{"formula": "SrCo2P2N", "sg": "I4/mmm, No. 139", "xc": "r²SCAN", "remark": "the magnetic order is undecided", "magnetization M [μ_B/atom]": 0.09}
{"formula": "NaCaLuF6", "sg": "P3, No. 143", "xc": "r²SCAN", "calculated minimum vertical gap between the valence and conduction bands [eV]": 8.16}
{"formula": "CuNbS3", "sg": "Pnma, No. 62", "xc": "r²SCAN", "B_0 [GPa]": 23}
{"formula": "MgHfPt2Sb2", "sg": "I-42d, No. 122", "xc": "GGA-PBE", "ΔH_f [eV per atom]": -0.84}
{"formula": "Hg3SbF6", "sg": "P-31m, No. 162", "xc": "r2SCAN+rVV10", "volumetric mass density [g cm⁻³]": 8.48, "formation energy with respect to competing phases [meV/atom]": -16, "cohesive energy E_c [eV per atom]": 2.88, "N(E_F) [per eV per atom]": 0.08}
{"formula": "Ca3MoAs3", "sg": "R-3, No. 148", "xc": "r²SCAN", "volumetric mass density [g cm⁻³]": 3.81, "formation energy with respect to competing phases [meV/atom]": 81, "cohesive energy E_c [eV per atom]": 3.96}
{"formula": "VRe5B2", "sg": "Amm2, No. 38", "xc": "r²SCAN", "modulus of rigidity [GPa]": 186, "Young modulus [GPa]": 478}
{"formula": "FeVO4", "sg": "I41md", "xc": "the learned potential PET-OMATPES, at its own relaxed structure and not DFT's", "MLIP-relaxed volume [Å³ per atom]": 9.33, "formation energy ΔE_f with structures relaxed and evaluated by a machine-learned interatomic potential [eV per atom]": -2.074, "ΔE_MLIP vs. competing phases (all phases MLIP-relaxed) [meV/atom]": -50, "measured": "FeVO4 (P-1): formation enthalpy -277.72 kcal/mol, or -2.0072 eV/atom (298 K); FeVO4 (Cmcm): volume 11.86 Å³/atom (diffraction)"}
{"formula": "α-sodium molybdate", "xc": "GGA-PBE", "volumetric mass density [g cm⁻³]": 3.49, "formation energy with respect to competing phases [meV/atom]": -108, "cohesive energy E_c [eV per atom]": 5.08, "measured": "density 3.6 g/cm³ (cubic, H1_1 type)"}
{"formula": "Sm2Bi", "sg": "I4/mmm, No. 139", "xc": "GGA-PBEsol", "f-electron excitation energy to the unoccupied bands in the Hubbard-I approximation [eV]": 5.4}
{"formula": "CsSnF5", "sg": "P4/mmm, No. 123", "xc": "PBE0", "ΔH_f [eV per atom]": -2.78}
{"formula": "GdAu2", "sg": "I4/mmm, No. 139", "xc": "r²SCAN", "largest local moment [Bohr magnetons]": 7.09, "magnetic polarization J [T]": 0.00, "magnitude of the spin polarisation P at the Fermi energy [%]": 0.0, "energy of the lowest non-ferromagnetic order relative to the ferromagnetic state [meV per magnetic atom]": -8}